Calculated properties

We ran GW (G0W0 from PBE) on h-BN [P6_3/mmc] (-1.5% uniaxial deformation along [1-100]) and found that its calculated minimum direct band gap is 5.166 eV. Experimentally, BN (hexagonal (layered), P63/mmc) has a smallest direct gap of 6.42 eV (film, 300 K, photocurrent excitation spectroscopy). We ran PET-OMAD-S (machine-learned potential) on half-Heusler NbCoSb [F-43m] (+1.6% biaxial strain in the (001) plane) and found that its lowest zone-center optical phonon frequency (negative if imaginary) is 174.3 cm⁻¹. When SiO2 [C2] is calculated with DFT (PBEsol), the atomic volume is 17.4 Å^3/atom. In the lab, SiO2 (P3221) shows a volume of 12.55 Å³/atom (diffraction). We ran PET-OMAD-S (machine-learned potential) on Ta3Al5 [Pmmm] and found that its modulus of rigidity (Hill average) is 85.77 GPa, its Hill-averaged Young's modulus is 214.4 GPa, its Poisson's ratio from the Hill-averaged bulk and shear moduli is 0.250, its vL (polycrystal) is 5.404 km s⁻¹, its polycrystalline transverse sound velocity is 3.119 km s⁻¹ and its θD from elastic constants is 409.5 K. We ran r2SCAN+D4 on BiSbSTe2 [R3m] and found that its lowest zone-center optical phonon frequency (negative if imaginary) is 35.28 cm⁻¹. We ran DFT (PBE) on NiAl2 [Immm] and found that its near-Fermi-level density of states (DOS, window half-width ≈ 0.2 eV) is 0.271 states/eV per atom and its mean Fermi velocity ⟨vF⟩ is 7.720 10⁵ m/s. When Cd3In2GeO8 [Cm] is calculated with MACE-MPA-0 (machine-learned potential), the atomic volume is 14.2 Å^3/atom. When LaCrO2S [P4/mmm] is calculated with PET-OMat-S (machine-learned potential) (remark: not the ground state), the lowest zone-center optical phonon frequency (negative if imaginary) is -192.3 cm⁻¹. We ran DFT (PBEsol) on wurtzite ZnSe [P63mc] (remark: without LO-TO splitting) and found that its highest Γ-point phonon frequency is 214 cm⁻¹. As measured, ZnSe (zincblende, F-43m) has a highest zone-centre phonon of 207 cm⁻¹ (Raman scattering). When ordered AlSb0.25As0.75 [P-43m] (biaxial ε∥ = +1.5%, (001) plane) is calculated with DFT (PBEsol), the mass per unit volume is 3.805 g cm⁻³, the mean nearest-neighbor separation is 2.511 Å, the shortest center-to-vertex distance in the As coordination polyhedron is 2.495 Å, the first-shell As bond distance (max.) is 2.497 Å and the out-of-plane strain ε⊥ for the (001) orientation is -1.541 %. We ran DFT (PBE) on W2VGeSi5 [Cm] and found that its atomic volume is 13.7 Å^3/atom. We ran DFT (PBE) on wurtzite CdSe and found that its calculated Eg is 0.67 eV. Experimentally, CdSe (P63mc) has a band gap of 1.73 eV (wurtzite, at Γ).